First-principles data

trigonal ordered CuIn0.5Al0.5O2 in #164 was studied in PBE, where its theoretical lowest direct band-gap energy E_dir equals 1.282 eV.

Within PET-OMat-S (machine-learned potential), rhombohedral ordered Sn0.2Ge0.4Si0.4 in #160 (remark: without LO-TO splitting) is found to have a top zone-centre optical mode of 373 cm^-1.

Within PBE, orthorhombic MnPtNi2 in #47 (uniaxial [001] strain of -1%) is found to have a length of lattice vector a of 2.697 angstrom, a cell length b of 3.656 angstrom, a c of 5.199 angstrom, a crystallographic density Dx of 11.90 g/cm³, an average nearest-neighbor distance of 2.581 angstrom and a shortest Mn–neighbor distance in the first coordination shell of 2.599 angstrom.

Within PBE, BaCoOSe in Cmcm is found to have a net spin moment of 0.75 μB/atom.

brookite titanium(IV) oxide (uniaxial [010] strain of -1.5%) was studied in rigid-ion Morse (force field), where its V/N equals 10.7 A^3/atom. Measurements on unstrained TiO2 (Pbca) find a volume of 10.72 Å³/atom (diffraction).

Within PBEsol, orthorhombic ordered W0.5Mo0.5 in #65 (+2% isotropic strain within the (100) plane) (remark: without LO-TO splitting) is found to have a top zone-centre optical mode of 227 cm^-1.

Within PET-OMat-S (machine-learned potential), hexagonal LuW6Sn6 in #191 is found to have a bulk modulus B0 of 152 GPa.

Within GW (G0W0 from PBE), GaN in P63/mmc is found to have a theoretical energy band gap of 2.41 eV. Measurements on GaN (P63mc) find a band gap of 3.44 eV (direct).

tetragonal silver gallium disulfide in #115 was studied in r²SCAN, where its ΔE (vs. Pmn21 phase) equals -76.98 meV/atom.

Within rev-vdW-DF2, hexagonal VMoTe4 in #187 is found to have a net spin moment of 0.14 μB/atom.

Within PBE0, trigonal ordered MoS0.5Se1.5 in #156 is found to have a theoretical energy band gap of 1.84 eV.

Within SevenNet-l3i5 (machine-learned potential), epsilon-FeSi in P213 is found to have a V/N of 11.0 A^3/atom.

Within SevenNet-l3i5 (machine-learned potential), orthorhombic Hf2TiO6 in #71 is found to have a lowest zone-center optical phonon frequency (negative if imaginary) of -135.0 cm^-1.

Within PBE, trigonal ordered ZnSe0.5Te0.5 in #156 is found to have a theoretical energy band gap of 0.43 eV. As measured, ZnSe0.5Te0.5 (alloy, F-43m) has a band gap of 2.12 eV.

Within PBEsol, GeSiO4 in Cmmm is found to have a length of lattice vector a of 6.084 angstrom, a cell length b of 6.140 angstrom, a c of 2.795 angstrom, a crystallographic density Dx of 5.239 g/cm³, an average nearest-neighbor distance of 1.815 angstrom and a shortest O–neighbor distance in the first coordination shell of 1.805 angstrom.

cubic cobalt zirconium hexafluoride in #225 (same cell size and shape as CrZrF6) was studied in r²SCAN, where its theoretical energy band gap equals 0.00 eV.